Simulation summary

PBEsol, Reuss's bound at 300 K predicts that CaPbSn (space group #63) has a Reuss bulk modulus at 300 K by PBEsol of 38 GPa. r²SCAN+rVV10 predicts that ZnInGaO4 (space group R3m) has a calculated least direct gap of 1.74 eV. In the lab, ZnInGaO4 (R-3m) shows a band gap of 3.27 eV (powder, optical gap). r²SCAN gives Nb2GaC MAX phase (space group #194) a volume of 14.4 Å³ per atom. the Bethe-Salpeter equation (on r²SCAN's bands, from G0W0's gap) predicts that Na2P2O3S3 (space group #1) (gap: G0W0) has a calculated photon energy of the first bright exciton (counted from G0W0's gap) of 5.40 eV. r²SCAN gives Na2AgSn (space group #160) a calculated band gap of 0.00 eV. phonons alone in r²SCAN, at 300 K gives Mg2Rh (space group #139) a mean free path of electrons at 300 K in r2SCAN of 22.6 nm. r²SCAN predicts that Y2ScSi2 (space group P4/mbm) has a calculated band gap of 0.00 eV. r²SCAN gives trirutile ZnSb2O6 a net magnetic moment of 0.00 μB per atom. HSE06 with spin-orbit coupling gives Ga(NH3)I3 (space group #146) a share of the conduction edge's spins on one axis in HSE06 of 50 %, a spin splitting at the conduction edge in HSE06 of 0.000 meV, a band gap with spin-orbit coupling in HSE06 of 3.27 eV, a share of the valence edge's spins on one axis in HSE06 of 49 %, a spin splitting at the valence edge in HSE06 of 75 meV and a Rashba coefficient of the conduction edge in HSE06 of 0.07 eV Å. r²SCAN, from the Fermi surface predicts that TcAs (space group #62) has a mean plasma frequency of 3.13 eV. r²SCAN predicts that ScCO3(OH) (space group #12) (element: O) has a mean screening shift of O 1s of 2.79 eV. r²SCAN predicts that Sc6Rh4Sn (space group #187) has a density of 6.35 g/cm³, an energy above competing phases of 319 meV/atom, a cohesive energy of 5.12 eV/atom and a states at Fermi level of 0.60 per eV per atom. r²SCAN+rVV10 gives Rb2Li4Zn2Te7 (space group #10) a net magnetic moment of 0.00 μB per atom. r²SCAN predicts that NbH3 (space group Pm-3n) has a formation energy of 0.03 eV per atom. r²SCAN+rVV10 predicts that Sr4IrPt3 (space group #51) has a volume of 27.1 Å³ per atom. rev-vdW-DF2 gives InOCl (space group #59) a formation energy of -1.51 eV per atom. r²SCAN+rVV10 gives Rb2LuInF6 (space group #225) a net magnetic moment of 0.00 μB per atom. HSE06 with spin-orbit coupling gives ZnAl2SiP4 (space group #31) an excess of the least direct gap over the band gap by HSE06 with spin-orbit coupling of 0.20 eV and a narrowing of HSE06's band gap by spin-orbit coupling of 0.01 eV. r²SCAN gives ordered Cs0.5Li0.5O (space group #63) a formation energy of -1.26 eV per atom. r²SCAN+rVV10 gives In3ICl2 (space group #63) a density-of-states mass of the electrons of 1.32 mₑ, an electron mass in the lightest direction of 0.39 mₑ, an electron mass in the heaviest direction of 0.62 mₑ, an electrons' distance to the next band at their edge of 0.74 eV, a density-of-states mass of the holes of 0.81 mₑ and a hole mass in the lightest direction of 0.25 mₑ. r²SCAN+rVV10 gives CsRbCa2F6 (space group #225) a density of 3.86 g/cm³, an energy above competing phases of 3 meV/atom and a cohesive energy of 4.91 eV/atom. r²SCAN gives B2O3 (space group #5) an electronic permittivity of 2.22. r²SCAN gives antiperovskite Li3OBr (space group Pm-3m) an electronic permittivity of 3.35, a lowest optical vibration at Γ of 163 cm⁻¹, a highest vibration at Γ, with the longitudinal shift of 590 cm⁻¹ and a mean frequency of the polar vibrations of 209 cm⁻¹. HSE06 predicts that GaSbO4 (space group #18) has a volume of 10.6 Å³ per atom. r²SCAN predicts that Pb3ZrO6 (space group #146) has a static dielectric constant of 66.8. r²SCAN+rVV10 gives SrHgCl (space group P4/nmm) a density of 6.52 g/cm³, an energy above competing phases of 160 meV/atom, a cohesive energy of 2.92 eV/atom and a states at Fermi level of 0.33 per eV per atom. HSE06+D3 predicts that SnS2 (space group #59) has a calculated band gap of 0.91 eV. Measurements on SnS2 (CdI2 type, berndtite, P-3m1) find a band gap of 2.2 eV. rev-vdW-DF2 predicts that Pb2BiO2 (space group #14) has a density of 8.67 g/cm³ and an energy above competing phases of 31 meV/atom. r²SCAN predicts that YScSi2H2 (space group Amm2) has a phonon-limited resistivity at 300 K along the best direction in r2SCAN of 13.86 μΩ cm, a ratio of the highest to the lowest resistivity by direction in r2SCAN of 2.41, a phonon-limited resistivity at 77 K by Ziman's formula in r2SCAN of 2.37 μΩ cm, a rise of the phonon-limited resistivity with temperature at 300 K of 0.439 % per K, a Drude lifetime of the electrons at 300 K in r2SCAN of 20.4 fs and a plasma energy in r2SCAN of 3.37 eV. r²SCAN gives BaPbBr3Cl (space group Pmc21) a volume of 31.6 Å³ per atom. r²SCAN gives Rb2NaGaF6 (space group Fm-3m) a static dielectric constant of 5.9. r²SCAN predicts that Cs2CaF4 (space group #139) has a density of 4.23 g/cm³, an energy above competing phases of -2 meV/atom and a cohesive energy of 4.49 eV/atom.